Computed values

[PBEsol] rock-salt InN (space group Fm-3m), started as Pmmn: calculated bandgap energy = 0.00 eV [experiment: InN (phase not stated): band gap = 0.7 eV (approximate, revised value)]
[vdW-DF-cx] LaB6 (space group Pm-3m), +3% biaxial strain in the (001) plane: calculated bandgap energy = 0.00 eV
[PBE] CuInPI (space group #24), strained +3% in shear between [010] and [001]: calculated bandgap energy = 0.27 eV
[r2SCANh] Ba₂TiSnO₆ (barium titanium tin oxide) (space group #225), -2.4% (001) biaxial strain: calculated bandgap energy = 4.46 eV
[PBE0@PBE] TaNbO₅ (tantalum niobium oxide) (space group #25), strained +5.4% in shear between [010] and [100]: calculated bandgap energy = 4.60 eV
[GW (G₀W₀@PBE)] B1 PbSe: calculated bandgap energy = 0.60 eV [experiment: band gap = 0.27 eV (approximate)]
[HSE06@PBE] Al3P2As (space group Cc): calculated bandgap energy = 2.24 eV
[MS2] ScRuFe2O6 (space group R3): calculated bandgap energy = 0.68 eV
[GFN1-xTB (tight binding)] Ti₃GeO₈ (space group #156), +2% (11-20) biaxial strain: calculated bandgap energy = 3.15 eV
[r2SCAN] Hg₂STe (space group #156): calculated bandgap energy = 0.00 eV
[B3LYP] CdZn₄S₅ (cadmium zinc sulfide) (space group #119): calculated bandgap energy = 3.12 eV [experiment: CdZn4S5 (alloy, F-43m): band gap = 3.25 eV (film, 190 nm, optical absorption)]
[LDA] NbMoN₂ (niobium molybdenum nitride) (space group #164), -2% strain applied along the [0001] axis: calculated bandgap energy = 0.00 eV
[LDA] Hf₂Zr₃Pb intermetallic (space group #187), lattice fixed to that of Hf₂Zr₃Ga: calculated bandgap energy = 0.00 eV
[HSE06] YTe₂I₂, two-dimensional crystal: calculated bandgap energy = 1.70 eV
[PBEsol] Fe2Ni3 (space group I4/mmm): calculated bandgap energy = 0.00 eV
[LAK] Hf₂TiC₂N (space group #164): calculated bandgap energy = 0.00 eV
[HSE06@PBE] W2SSe3 (space group P3m1), +0.75% biaxial strain in the (0001) plane: calculated bandgap energy = 1.22 eV
[PBE] fluorite-type SrCl₂ (space group #225), strained +0.75% in shear between [110] and [001]: calculated bandgap energy = 5.23 eV [experiment: unstrained SrCl2 (Fm-3m): band gap = 7.5 eV]
[HSEsol] MgZn₃O₄ (magnesium zinc oxide) (space group #31): calculated bandgap energy = 2.72 eV [experiment: Mg0.25Zn0.75O (alloy, wurtzite, P63mc): band gap = 3.8 eV (film, 300 K, optical absorption)]
[PBE0@PBE] Ge₂BiSb₃Te₈ (space group #6), (001) biaxial strain, ε_∥ = +2%, ε_⊥ = 0 (remark: doubtful: the step to a band edge, which was taken from another method's bands, may not hold here): calculated bandgap energy = 0.86 eV
[GLLB-SC] SiS2-type BeBr₂, -3.6% strain applied along the [001] axis: calculated bandgap energy = 8.64 eV
[HSE06@PBE] Ge₂SbAlSe₅ (space group #156), +0.8% (0001) biaxial strain: calculated bandgap energy = 0.71 eV
[PBE] V₆GaSi (vanadium gallium silicide) (space group #200), -4.5% (001) biaxial strain: calculated bandgap energy = 0.00 eV
[PBE0@PBE] InGa4P5 (space group Imm2): calculated bandgap energy = 2.64 eV
[WC] SrAgSF (space group #129), uniaxial [001] strain of -3.6%, laterally clamped: calculated bandgap energy = 1.27 eV
[LDA+U] B3 ZnO, (111) biaxial strain, ε_∥ = -1.5%, ε_⊥ = 0: calculated bandgap energy = 1.56 eV [experiment: unstrained ZnO (zinc blende, F-43m): band gap = 3.27 eV]
[GW (G₀W₀@PBE)] HfZr3O8 (space group P-4m2), +1.6% biaxial strain in the (001) plane, other dimensions held: calculated bandgap energy = 5.35 eV
[HSE06@PBE] Ca₃AsPO₈ (space group #160), uniaxial [11-20] strain of +3%, laterally clamped: calculated bandgap energy = 6.19 eV
[PBE+D3(BJ)] SnPtSe4 (space group C2/m), +2.4% biaxial strain in the (100) plane, other dimensions held: calculated bandgap energy = 0.00 eV
[PBEsol] CoAg intermetallic (space group #187), -2.4% strain applied along the [1-100] axis: calculated bandgap energy = 0.00 eV
[PBE] LiC (lithium carbide) (space group #71), +3% strain applied along the [001] axis: calculated bandgap energy = 3.21 eV
[HSE06@PBE] NaGaF₄ (sodium gallium fluoride) (space group #166): calculated bandgap energy = 6.77 eV